Simulation summary

| crystal | space group | system | experiment | theory | volume [Å³/atom] |
|---|---|---|---|---|---|
| 2H delafossite CuAlO2 | - | - | volume 9.99 Å³/atom (diffraction) | r²SCAN+D3(BJ)-ATM | 9.8 |
| NaIrTe2 | P63/mmc | - | - | DFT-HSE06 | 26.0 |
| MgHg2Zn3Se6 | P3m1 | - | - | r²SCANh | 25.4 |
| Co7 Ni1 Ti4 | #10 | 10 GPa | - | DFT-r2SCAN | 11.4 |
| Al2 La1 Lu1 O6 | #156 | - | - | DFT (LDA) | 11.8 |
| Al1 As2 Ga3 P2 | #38 | - | - | PET-OMat-S (machine-learned potential) | 22.2 |
| Cd4 Pb1 Se4 Te1 | #8 | - | - | PET-MAD-S 1.6+D3(BJ) (machine-learned potential) | 30.7 |
| Al2 Ga2 N3 P1 | #156 | ε_[1-100] = +1.6%, uniaxial | - | DFT-PBEsol | 12.9 |
| B1 Cu3 Mg1 | #38 | - | - | TM | 12.2 |
| NaGeSb | P3m1 | - | - | WC | 27.9 |
| YTi3 | P63/mmc | - | - | optPBE-vdW | 20.7 |
| Al1 As2 Bi2 In3 | #156 | - | - | DFT-HSE06 | 31.6 |
| 2H-WS2 | #194 | -2% equibiaxial strain in (0001) | unstrained WS2 (P63/mmc): volume 17.68 Å³/atom (diffraction) | rev-vdW-DF2 | 17.4 |
| Ag1 Pt1 Ti6 | #200 | - | - | r²SCAN+rVV10 | 16.1 |
| Au1 Ir1 Sr4 | #123 | - | - | DFT (LDA) | 31.2 |
| sanmartinite (ZnWO4) | - | ε_[010] = +1%, uniaxial | unstrained ZnWO4 (P2/c): volume 11.03 Å³/atom (diffraction) | r²SCAN+SOC | 11.0 |
| Co4 Pd1 Pt1 | #10 | - | - | N12 | 12.2 |
| Sn3Ge8Si | P3m1 | - | - | DFT-r2SCAN | 25.5 |
| Lu1 Mo5 | #123 | ε_[100] = -1%, uniaxial | - | PET-OMAD-S (machine-learned potential) | 16.5 |
| In3GaSe3S | R3m | at 2 GPa | - | rVV10 | 27.0 |
| SrZn2O3 | Immm | - | - | DFT-PBEsol | 12.3 |
| B1 Ga1 In2 P4 | #25 | - | - | DFT-HSE06 | 20.3 |
| Nb1 Si2 | #11 | - | Nb1 Si2 (P6222): volume 14.60 Å³/atom (diffraction) | DFT-r2SCAN | 15.0 |
| ordered Sn0.125Ge0.25Si0.625 | #25 | - | - | r²SCAN0+SOC | 22.1 |